Calculated properties

Formula & Space group & System & Theory & Remark & Result & experiment \\
\hline
TiNH & F-43m & - & TM & - & calculated band gap 0.56 eV & - \\
In5As2PSO2 & Pmm2 & - & PBE0-1/3 & doubtful: it includes the strain energy of another functional's geometry & energy of mixing from In5As3SO2 and In5P3SO2 in the Pmm2 structure 7.162 meV/atom & - \\
alpha-arsenic telluride & - & - & LDA & - & volume 27.5 Å³/atom & volume = 28.47 Å³/atom (diffraction) \\
LaCo2SbAs & Fmm2 & - & r2SCAN+rVV10 & - & volume 18.6 Å³/atom & - \\
yttrium(III) selenide (Y2Se3) & R-3m & - & HSE06+D3 & - & calculated smallest direct gap 3.215 eV & - \\
Al2PAs & P-4m2 & at 8 GPa & HSE06 & - & calculated band gap 1.76 eV & - \\
MgY2Co2 & Immm & at 1.5 GPa & TM & - & density of states within about 0.2 eV of the Fermi level 0.584 states/eV per atom & - \\
GeBiSe3 & P-31m & - & LDA & - & formation energy -0.29 eV/atom & - \\
chromium tetraboride (CrB4) & Immm & -1.6% biaxial strain in the (001) plane & vdW-DF3-opt1 & - & density of states within about 0.2 eV of the Fermi level 0.089 states/eV per atom; energy relative to the unstrained cell 8.050 meV/atom; mean in-plane stress, positive in tension -11.34 GPa & - \\
SrBi2O4 & R-3m & +3% uniaxial strain along [11-20] & HSE06+D3(BJ) & - & calculated band gap 3.08 eV & - \\
In2AlNSb2 & P3m1 & - & r2SCAN & - & lattice constant a 4.168 Å; lattice constant c 10.36 Å; density 5.481 g/cm³; mean distance to the nearest neighbour 2.380 Å & - \\
CdHfF6 & Fm-3m & on the lattice of ZnHfF6 & DD-r2SCANH & - & calculated band gap 11.41 eV & - \\
ZrSnC2 & P3m1 & - & PET-OMAD-S (machine-learned potential) & without LO-TO splitting & highest zone-center phonon 624 cm-1 & - \\
In4Ga3P3As4 & R3m & - & PBEsol & - & bulk modulus 65 GPa & - \\
La2CuGe & Fm-3m & - & HISS+SOC & without LO-TO splitting & highest zone-center phonon 135 cm-1 & - \\
cristobalite-like boron phosphate & - & at 4 GPa & r2SCAN & - & lattice constant a 4.228 Å; lattice constant c 6.644 Å; density 2.957 g/cm³; mean distance to the nearest neighbour 1.469 Å; shortest distance from O to its first shell of neighbours 1.458 Å; longest distance from O to its first shell of neighbours 1.524 Å & BPO4 (high-cristobalite type, I-4) at ambient pressure: density = 2.76 g/cm³ (flotation); BPO4 (tetragonal, ordered low-cristobalite superstructure, I-4) at ambient pressure: a = 4.341, c = 6.637 Å (powder X-ray diffraction) \\
HfNb3P2 & I4mm & - & PBEsol & - & Drude plasma energy (mean over directions) 4.432 eV; Drude plasma energy (in the basal plane) 4.391 eV; Drude plasma energy (along c) 4.513 eV; resistivity times mean free path, ρλ (mean over directions) 11.48 10⁻¹⁶ Ω m²; resistivity times mean free path, ρλ (in the basal plane) 11.94 10⁻¹⁶ Ω m²; resistivity times mean free path, ρλ (along c) 10.65 10⁻¹⁶ Ω m² & - \\
InGaS2 & Pmn2_1 & - & TM & doubtful: it includes the strain energy of another functional's geometry & formation energy -0.59 eV/atom & - \\
Ga2BP3 & P3m1 & -2.25% biaxial strain in the (0001) plane & r2SCAN & - & strain normal to the (0001) plane 0.860 % & - \\
MgZnS2 & I4_1/amd & - & MS2 & - & calculated band gap 1.25 eV & - \\
VW4 & R-3m & - & BLYP & - & density of states within about 0.2 eV of the Fermi level 0.450 states/eV per atom & - \\
Ni3PtAu4 & R-3m & - & PBEsol & - & formation energy 0.14 eV/atom & - \\
SrMgTi2O6 & Fm-3m & - & r2SCAN+D3(BJ) & doubtful & hole mass (harmonic mean over directions) 1.261 m_e & - \\
AlGa3O4 & C2 & - & PBEsol & - & volume 13.2 Å³/atom & - \\
tetragonal perovskite strontium hafnate & - & - & G0W0+BSE & - & binding energy of the lowest direct exciton 0.560 eV; refractive index at 589 nm with excitons 2.106 & - \\
Co3CuAl2 & P4mm & +1.5% biaxial strain in the (001) plane & PBEsol & - & lowest optical phonon at the zone centre (negative if imaginary) 140.8 cm⁻¹ & - \\
MgSeO4 & Cmcm & - & r2SCAN & - & volume 12.1 Å³/atom & - \\
Cs2LiTlCl6 & Fm-3m & +0.5% biaxial strain in the (001) plane & AM05 & - & volume 29.0 Å³/atom & - \\
Ba2OsH6 & Fm-3m & - & RPA@r2SCAN & - & formation energy -0.57 eV/atom & - \\
C15 TiCr2 & - & - & LDA & - & volume 12.6 Å³/atom & TiCr2 (P63/mmc): volume = 14.05 Å³/atom (diffraction) \\
Na2AlH5 & P4/mmm & - & PBEsol & - & calculated band gap 1.64 eV & - \\
Mn2OsAl3 & P4/mmm & - & PBEsol & without LO-TO splitting & highest zone-center phonon 362 cm-1 & - \\